1. Mg4Ir7As6 (Im-3m): DFT-r2SCAN energy of formation -0.5 eV per atom
2. ordered TiGe0.75Si0.25 (P21/m), (014)-oriented surface: DFT-r2SCAN work function 4.4 eV
3. Sc3GeN2 (P63/mmc): DFT-r2SCAN energy of formation -1.7 eV per atom
4. Co2Ir3 (R-3m), (0001)-oriented surface: PET-MAD, on structures that it relaxed and DFT didn't (remark: on (0001), next to Ir) energy of H2's fragments side by side by a learned potential, which relaxed the structures -0.72 eV
5. GeSbTe2Se (Cmc21): r2SCAN+rVV10 volume 29 Å³ per atom
6. Nb5Si3 (P63/mcm), no spin: DFT-r2SCAN density 7.02 g/cm³, cohesive energy 6.40 eV/atom, states at Fermi level 0.511 per eV per atom [measured: Nb5Si3 (hexagonal, P63/mcm): density 7.05 g/cm³ (stabilized by carbon, nitrogen and boron)]
7. CuCd2InSe4 (I-42m): r2SCAN+rVV10 net moment 0.0 μB per atom
8. BaC2O2N4·3H2O (P21/c): r2SCAN+rVV10 bulk modulus 33 GPa
9. In16BiAs15 (I-43m): HSEsol volume 28 Å³ per atom
10. Hf5Ga4 (Pnma): DFT-r2SCAN density 11.37 g/cm³, energy above competing phases 41 meV/atom, cohesive energy 5.32 eV/atom, states at Fermi level 0.76 per eV per atom
11. Li2PtO3 (Fddd), spin-restricted: DFT-r2SCAN energy of formation -1.5 eV per atom
12. TlNiS (P21/c): r2SCAN+rVV10 shear modulus 16 GPa, Young's modulus 43 GPa
13. Ta3Ga (P42/n): DFT-r2SCAN energy of formation -0.2 eV per atom
14. Ba6Ge2O (P21/c): DFT-r2SCAN density 4.80 g/cm³, energy above competing phases 59 meV/atom, cohesive energy 3.53 eV/atom
15. anatase TiO2: r2SCAN+U volume 11 Å³ per atom [measured: volume 11.36 Å³/atom (diffraction)]
16. Zn2MnTa2O8 (C2/c): r2SCAN+rVV10 volume 11 Å³ per atom [measured: volume 11.48 Å³/atom (diffraction)]